Computed values

Experimentally, MgTi2O5 (alloy, Cmcm) has a band gap of 3.4 eV. r2SCAN + SOC predicts that orthorhombic MgTi<sub>2</sub>O<sub>5</sub> (No. 36) has a r2SCAN+SOC band gap of 3.25 eV.

r2SCAN + SOC predicts that C8H6F3IO6S (P-1) has a r2SCAN+SOC band gap of 3.53 eV.

r2SCAN + SOC gives monoclinic BaAg<sub>2</sub>GeF<sub>8</sub> (No. 10) a r2SCAN+SOC band gap of 2.30 eV.

r2SCAN + SOC gives monoclinic K<sub>2</sub>SnF<sub>8</sub> (No. 12) a r2SCAN+SOC band gap of 4.02 eV.

r2SCAN + SOC gives triclinic Ca<sub>2</sub>ZrTiSi<sub>2</sub>O<sub>10</sub> (No. 2) a r2SCAN+SOC band gap of 3.67 eV.

r2SCAN + SOC predicts that triclinic C<sub>16</sub>H<sub>24</sub>CdN<sub>8</sub>O<sub>8</sub> (No. 2) has a r2SCAN+SOC band gap of 3.22 eV.

r2SCAN + SOC gives orthorhombic LaZnInSe<sub>3</sub> (No. 62) a r2SCAN+SOC band gap of 1.30 eV.

r2SCAN + SOC predicts that Bi2O(PO4) (C2/c) has a r2SCAN+SOC band gap of 1.70 eV.

r2SCAN + SOC gives tetragonal Sr<sub>6</sub>(BP<sub>4</sub>O<sub>16</sub>)(PO<sub>4</sub>) (No. 120) a r2SCAN+SOC band gap of 5.48 eV.

r2SCAN + SOC predicts that CsAgZn2Cl6 (C2/c) has a r2SCAN+SOC band gap of 3.23 eV.

r2SCAN + SOC predicts that monoclinic NaAgRe<sub>2</sub>O<sub>8</sub> (No. 12) has a r2SCAN+SOC band gap of 2.75 eV.

r2SCAN + SOC gives orthorhombic Y<sub>4</sub>TiSi<sub>2</sub>O<sub>9</sub>F<sub>6</sub> (No. 63) a r2SCAN+SOC band gap of 3.29 eV.

r2SCAN + SOC gives Ca2SnGeSe4 (P2/m) a r2SCAN+SOC band gap of 1.18 eV.

r2SCAN + SOC gives trigonal Ba<sub>2</sub>La<sub>3</sub>Ti<sub>3</sub>NbO<sub>15</sub> (No. 158) a r2SCAN+SOC band gap of 3.26 eV.

r2SCAN + SOC gives Na2Ga3Sb3 (Pnma) a r2SCAN+SOC band gap of 0.56 eV.

r2SCAN + SOC gives orthorhombic Li<sub>4</sub>SiO<sub>4</sub> (No. 63) a r2SCAN+SOC band gap of 6.24 eV.

r2SCAN + SOC gives hexagonal KNbSe<sub>2</sub> (No. 194) a r2SCAN+SOC band gap of 0.87 eV.

r2SCAN + SOC gives orthorhombic CsPO<sub>3</sub> (No. 62) a r2SCAN+SOC band gap of 5.60 eV.

r2SCAN + SOC gives CsBi(SeO4)2 (R-3) a r2SCAN+SOC band gap of 3.42 eV.

r2SCAN + SOC predicts that monoclinic C<sub>8</sub>H<sub>10</sub>BaN<sub>2</sub>O<sub>7</sub> (No. 15) has a r2SCAN+SOC band gap of 4.27 eV.

In the lab, RbCd(CO3)F (P-6c2) shows a band gap of 5.05 eV (powder, 295 K, UV-vis diffuse reflectance). r2SCAN + SOC gives hexagonal RbCd(CO<sub>3</sub>)F (No. 188) a r2SCAN+SOC band gap of 3.77 eV.

r2SCAN + SOC gives Cs3NiF7 (P4/mbm) a r2SCAN+SOC band gap of 1.27 eV.

r2SCAN + SOC predicts that cubic Ca<sub>6</sub>Si<sub>2</sub>O (No. 225) has a r2SCAN+SOC band gap of 0.46 eV.

r2SCAN + SOC predicts that triclinic C<sub>14</sub>H<sub>13</sub>ClN<sub>2</sub>PdS (No. 2) has a r2SCAN+SOC band gap of 1.63 eV.